Simulation summary

compound & space group & system & measured & theory & remark & result \\
\hline
Zn$_5$TeSe$_4$(100) surface & I$\bar{4}$m2, no. 119 & - & - & r2SCAN+rVV10 & - & surface energy per unit area 0.51 J/m2 \\
RhAsSe & P213 & - & RhAsSe (pyrite type, Pa-3): density 8.16 g/cm³ (298 K, X-ray density) & r2SCAN meta-GGA & - & mass per unit volume 8.02 g/cm3; decomposition energy (negative if stable) 10 meV/atom; cohesive energy per atom 4.27 eV/atom \\
Sn$_2$ZnMgAs$_4$(001) surface & I$\bar{4}$, no. 82 & - & - & r2SCAN meta-GGA & - & surface energy per unit area 0.75 J/m2 \\
LuBiO4 & P4212 & - & - & r2SCANh & - & net magnetic moment μ 0.00 μB per atom \\
Bi$_2$OS$_2$ & P4/nmm, no. 129 & Zn at an interstitial site (Zn$_\text{i}$) & - & a hydrogen-like model (on r2SCAN+rVV10's band mass) & a hydrogen-like estimate & donor level below the CBM 0.00 eV; deepest defect energy level (above the VBM or below the CBM, whichever is closer) 0.00 eV \\
Ni3B & Pnma & - & volume 9.48 Å³/atom (293 K, diffraction) & a learned potential, at 300 K with vibrations, on a structure that the potential relaxed and DFT didn't & - & volume at 300 K from a machine-learned potential including vibrational effects 9.34 Å3/atom \\
CdZr3N2 & P63/mmc & (0001) surface & - & r2SCAN meta-GGA & - & surface energy per unit area 1.56 J/m2 \\
SrAg2GeSe4 & I-4 & - & - & HSE06 hybrid DFT & - & average volume per atom 29.4 Å3/atom \\
Ga$_3$NiGdGe(101) surface & I4mm, no. 107 & - & - & r2SCAN meta-GGA & - & surface energy per unit area 1.04 J/m2 \\
Mg3Ag4In & R-3m & (0001) surface & - & r2SCAN meta-GGA & - & surface energy per unit area 1.00 J/m2 \\
Zr$_3$Hf(10$\bar{1}$3) surface & P6$_3$/mmc, no. 194 & - & - & r2SCAN meta-GGA & - & surface energy per unit area 1.93 J/m2 \\
Li2BeSiO4 & Pc & - & - & GW (G₀W₀@r2SCAN) & - & theoretical energy band gap 9.85 eV \\
La9InTe14 & P1 & (001) surface & - & r2SCAN+rVV10 & may be polar & surface energy per unit area 0.51 J/m2 \\
Zr$_6$P$_2$O & C2/m, no. 12 & interstitial O (O$_\text{i}$) & - & r2SCAN meta-GGA & - & single-atom oxygen binding energy in the host 5.94 eV; relaxation volume of one O interstitial -0.2 Å³; ΔM$_{tot}$ of the cell on adding one O atom 0.00 μ_B \\
B1 ZnO & - & - & ZnO (P63mc): band gap 3.2 eV (300 K) & r2SCAN meta-GGA & - & theoretical smallest valence-to-conduction band separation at the same k-point 3.01 eV \\
Zr$_3$SiO$_8$(110) surface & I$\bar{4}$2m, no. 121 & - & - & r2SCAN+rVV10 & - & surface energy per unit area 1.73 J/m2 \\